Computed values

Cu3Ru3Sc2C2 (space group P-4m2) by PET-OMat-S (machine-learned potential) => second-order elastic constant C11 318.2 GPa, second-order elastic constant C12 121.7 GPa, second-order elastic constant C13 114.7 GPa, second-order elastic constant C33 325.8 GPa, second-order elastic constant C44 -19.39 GPa
Hf2ZrPb3O9 (space group Cm) by LDA+U (remark: doubtful) => harmonic average of the effective mass of holes over crystal directions 0.852 m_0
SnIn2Cu2Sb (space group P-4m2), biaxially strained by +3% in the (001) plane by SevenNet-0 (machine-learned potential) => volume per atom 23.3 Å³/atom
ordered MoReS2.5Se1.5 (space group Pm) by DFT (LDA) => density of states N(E) averaged over approximately E_F ± 0.4 eV 0.423 states/eV per atom
WMo2Si6 (space group C222), -1.6% uniaxial strain along [001] by DFT-PBE => volume per atom 13.5 Å³/atom
SbB3N4 (space group C2/m) by rev-vdW-DF2 => volume per atom 11.1 Å³/atom
Al3Cu2 (space group Immm) by DFT-PBEsol => volume per atom 13.8 Å³/atom
AuNaTe (space group P6_3/mmc), uniaxial ε_[0001] = +1%, ε_⊥ = 0 by B3LYP => calculated minimum vertical band gap 0.579 eV
Si2CGe (space group R3m), +1.6% biaxial strain in the (0001) plane by SCAN => density of states N(E) averaged over approximately E_F ± 0.2 eV 0.165 states/eV per atom
In2GeSiO7 (space group Cm) by SevenNet-0 (machine-learned potential) => modulus of rigidity (Hill average) 48.08 GPa, Hill Young's modulus E_H 128.8 GPa, Poisson's ratio (Hill) 0.340, polycrystalline longitudinal sound velocity 6.194 km/s, transverse sound velocity v_t of the polycrystalline aggregate 3.051 km/s, Debye temperature (elastic) 434.5 K
ordered Al0.5Ga0.5N (space group R3m) by PET-OMat-S (machine-learned potential) => second-order elastic constant C44 98.58 GPa
nickel hexafluorosilicate (NiSiF6) (space group P4/mmm) by rev-vdW-DF2 => formation energy -2.39 eV per atom
MnP-type iron arsenide (space group Pnma) by DFT-PBEsol => volume per atom 12.9 Å³/atom; vs measured: volume = 13.81 Å³/atom (diffraction)
titanium orthosilicate (TiSiO4) (space group P-42_1m) by SevenNet-0 (machine-learned potential) (remark: without LO-TO splitting) => highest phonon wavenumber at q = 0 (without LO–TO splitting) 852 cm⁻¹
NaZn2Mg2 (space group I4/mmm) by optB88-vdW => calculated E_gap 0.00 eV
ordered Mg0.5Zn0.5O (space group Cm) by DFT-PBEsol => volume per atom 11.9 Å³/atom
Ti2CN (space group R-3m), +6.75% shear strain between [0001] and [11-20] by DFT-PBEsol => density of states N(E) averaged over approximately E_F ± 0.2 eV 0.319 states/eV per atom, average v_F 6.043 10⁵ m/s, strain energy per atom 30.16 meV/atom, shear stress 14.82 GPa
HfZrNb2O8 (space group P-4m2) by SevenNet-0 (machine-learned potential) => modulus of rigidity (Hill average) 40.88 GPa, Hill Young's modulus E_H 112.1 GPa, second-order elastic constant C11 264.4 GPa, second-order elastic constant C12 189.3 GPa, second-order elastic constant C13 66.20 GPa, second-order elastic constant C33 196.3 GPa
VNbTi2Si4 (space group Pmmm) by PET-OMAD-S (machine-learned potential) => modulus of rigidity (Hill average) 50.18 GPa, Hill Young's modulus E_H 135.5 GPa, Poisson's ratio (Hill) 0.350, polycrystalline longitudinal sound velocity 6.498 km/s, transverse sound velocity v_t of the polycrystalline aggregate 3.120 km/s, Debye temperature (elastic) 431.6 K
hexagonal close-packed yttrium, biaxially strained by -1.2% in the (0001) plane by PET-OMat-S (machine-learned potential) => lowest zone-center optical phonon frequency (negative if imaginary) 74.67 cm⁻¹
Hf2Si3C5 (space group P3m1), biaxially strained by +3% in the (11-20) plane by DFT-PBEsol (remark: doubtful) => direction-averaged optical dielectric constant 11.18, polarization-averaged long-wavelength refractive index 3.343
In6P5As (space group C222) by PET-OMAD-S (machine-learned potential) => volume per atom 25.9 Å³/atom
rubidium (Rb) (space group Im-3m) by revPBE => B_0 2 GPa; vs measured: bulk modulus = 2.6 GPa (cubic, 298 K)
Li3TlH8N4 (space group I-4) by HSE06@PBE => calculated minimum vertical band gap 2.703 eV